compound  space group  system  method  remark  result  experiment
Au2SnSb  R3m  -  HSE  -  average DOS within approximately ±0.2 eV of the Fermi level 0.389 states/eV per atom; Fermi velocity averaged over the Fermi surface 11.02 10⁵ m/s  -
3R-indium(II) selenide  -  -  TASK  -  calculated maximum bandgap in the neighbourhood of the Fermi energy 1.486 eV; calculated HOMO-LUMO gap 1.486 eV  band gap = 1.26 eV (γ, single crystal, 300 K, direct)
Co<sub>2</sub>Ga<sub>2</sub>Sn  P-3m1  Ga<sub>Co</sub><sup>×</sup> center, calculated in a cell of 30 atoms  HISS  -  average DOS within approximately ±0.4 eV of the Fermi level 0.291 states/eV per atom  -
CaAuZn<sub>3</sub>  Cmcm  -  HSE  -  average DOS within approximately ±0.2 eV of the Fermi level 0.359 states/eV per atom  -
CaGa<sub>2</sub>SiN<sub>4</sub>  I-42m  -  HISS+SOC  -  calculated energy gap 3.95 eV  -
Ba<sub>4</sub>SrSn<sub>3</sub>O<sub>12</sub>  Im-3m  -  MS-B86bl  -  average DOS within approximately ±0.4 eV of the Fermi level 0.779 states/eV per atom  -
SrSnS<sub>2</sub>F  P4/nmm  (100) surface, 5.8 Å thick  r²SCAN+SOC  -  E<sub>vac</sub> − E<sub>F</sub> 4.95 eV  -
FeZn<sub>2</sub>  Cmcm  (001) surface, 10.5 Å thick  HISS  -  E<sub>vac</sub> − E<sub>F</sub> 4.60 eV  -
pentavanadium octasulfide (V<sub>5</sub>S<sub>8</sub>)  C2/m  Li<sub>V</sub> center (site 1 of 3), substitution level 1/10  GGA-PBEsol  doubtful: the moment doesn't fit the electron count, so bands are partly filled on this k-mesh  average DOS within approximately ±0.4 eV of the Fermi level 0.655 states/eV per atom; electron spin polarization in an energy window around E<sub>F</sub> 6.59 %; total spin moment per cell 0.880 μB; highest spin magnetic moment among all atomic sites 1.371 μB  -
Hf<sub>4</sub>NiSi  P4/mcc  (101) surface, 8.0 Å thick  r²SCAN  -  average DOS within approximately ±0.2 eV of the Fermi level 0.886 states/eV per atom  -
TaNbInC  P-6m2  (11-20) surface, 7.9 Å thick  HSE  -  E<sub>vac</sub> − E<sub>F</sub> 3.72 eV  -
ordered Mg<sub>0.25</sub>Zn<sub>0.75</sub>S  P3m1  Br<sub>S</sub> center (site 7 of 8), substitution level 1/24  HSE  -  calculated maximum bandgap in the neighbourhood of the Fermi energy 2.989 eV; calculated HOMO-LUMO gap 0.000 eV  Mg0.25Zn0.75S (alloy, P63mc): band gap = 3.95 eV (film, 300 K, optical transmission)
Zr<sub>3</sub>O<sub>2</sub>  R-3c  (10-11) surface, 9.2 Å thick  GGA-PBEsol  -  γ<sub>surf</sub> 1.86 J/m^2  -
Ti<sub>4</sub>MnAu<sub>3</sub>  P4/mmm  Ti<sub>Au</sub><sup>×</sup> center (13-fold site), calculated in a cell of 32 atoms  GGA-PBEsol  -  mean outward displacement of first-shell atoms from the defect site -0.011 Å; max. displacement of host atoms 0.105 Å  -
Zn3Ta2O8  C2/c  Ge substituting for Zn (site 1 of 2), 1 in 6  MACE-MPA-0 (machine-learned potential)  -  ΔE<sub>sub</sub> 1.68 eV  -
Ti<sub>5</sub>Pt<sub>3</sub>  P6<sub>3</sub>/mcm  Va<sub>Ti</sub><sup>×</sup> center (8-fold site), calculated in a cell of 32 atoms  SOGGA  -  average DOS within approximately ±0.4 eV of the Fermi level 1.199 states/eV per atom  -
TiVN  P3m1  (11-20) surface, 7.2 Å film  HSE  -  highest spin magnetic moment among all atomic sites 1.523 μB  -
Hg<sub>2</sub>AsCl<sub>2</sub>  C2/m  Va<sub>As</sub><sup>×</sup> center (site 2 of 2), calculated in a cell of 40 atoms  r²SCAN  -  mean outward displacement of first-shell atoms from the defect site -0.327 Å; max. displacement of host atoms 1.016 Å  -
Ga<sub>4</sub>N<sub>2</sub>PAs  Pmm2  O<sub>N</sub> center, 12.5% O substitution  r²SCAN  -  unit-cell edge length a 3.577 Å; lattice parameter b 7.272 Å; unit cell dimension c 4.978 Å; doped-site bond distance d<sub>avg</sub>, averaged over the 4 nearest neighbours 2.305 Å; ΔV/V (per-atom volumes) 1.593 %  -
V<sub>2</sub>Ti<sub>2</sub>MoC<sub>5</sub>  R3m  Va<sub>C</sub><sup>×</sup> center (site 2 of 5), calculated in a cell of 40 atoms  r²SCAN+SOC  doubtful: the cells may differ in a second way, such as a distortion that only some of them made, so their differences needn't come from the stated change  average DOS within approximately ±0.4 eV of the Fermi level 0.390 states/eV per atom  -
Rb2CdZn2S4  C2/m  (010) surface, 5.8 Å film  GGA-PBEsol  -  ionization energy 3.74 eV  -
Mg<sub>4</sub>Rh<sub>2</sub>AuCu  R-3m  -  r²SCAN+SOC  -  average DOS within approximately ±0.4 eV of the Fermi level 0.361 states/eV per atom  -
SrCaInN  Cmcm  (001) surface, 7.4 Å thick  r²SCAN  -  avg. NN distance r<sub>NN</sub> 2.562 Å; extent of the slab's atomic coordinates along the surface normal 5.424 Å; minimum distance between any two atoms 2.375 Å  -
fcc Fe  Fm-3m  Ge substituting for Fe, 1 in 27  SevenNet-l3i5 (machine-learned potential)  -  ΔE<sub>sub</sub> -1.19 eV  -
TiMo<sub>2</sub>GaC<sub>2</sub>  P6<sub>3</sub>/mmc  Li<sub>Ga</sub> center, substitution level 1/8  r²SCAN+D3(BJ)-ATM  -  average DOS within approximately ±0.4 eV of the Fermi level 0.388 states/eV per atom  -
ordered Mg<sub>0.6</sub>Hg<sub>0.4</sub>Se  I-4m2  (100) surface, 6.4 Å thick  r²SCAN+rVV10  -  calculated energy gap 1.35 eV  -
Rh<sub>2</sub>Zn<sub>4</sub>GeSi  P-6m2  (11-20) surface, 4.1 Å thick  HSE  doubtful: it includes the strain energy of another functional's geometry  γ<sub>surf</sub> 1.41 J/m^2  -
TiCrAs  P-62m  Al<sub>As</sub> center (next to 6 Cr and 3 Ti), substitution level 1/9  r²SCAN  doubtful: it relaxed to a cell whose proportions differ from the given one's by over 8%  ΔE<sub>sub</sub> -0.58 eV  -
Zr<sub>4</sub>Ag<sub>3</sub>  I4/mmm  -  r²SCAN  -  average DOS within approximately ±0.2 eV of the Fermi level 0.542 states/eV per atom  -
MgLa2  I4/mmm  -  r²SCAN  -  average DOS within approximately ±0.4 eV of the Fermi level 1.161 states/eV per atom  -
Cs<sub>2</sub>AlHF<sub>4</sub>  P4/mmm  -  SevenNet-l3i5 (machine-learned potential)  -  Hill shear modulus 13.45 GPa; aggregate Young's modulus Y (VRH) 33.60 GPa; C<sub>11</sub> 46.62 GPa; C<sub>12</sub> 5.42 GPa; C<sub>13</sub> 12.97 GPa; C<sub>33</sub> 45.19 GPa  -
BaMnIrAs<sub>2</sub>  I-4m2  Va<sub>Ba</sub><sup>×</sup> center, pure-element reservoirs, 25-atom supercell  PET-OMat-S (machine-learned potential)  not the ground state  formation energy 2.10 eV  -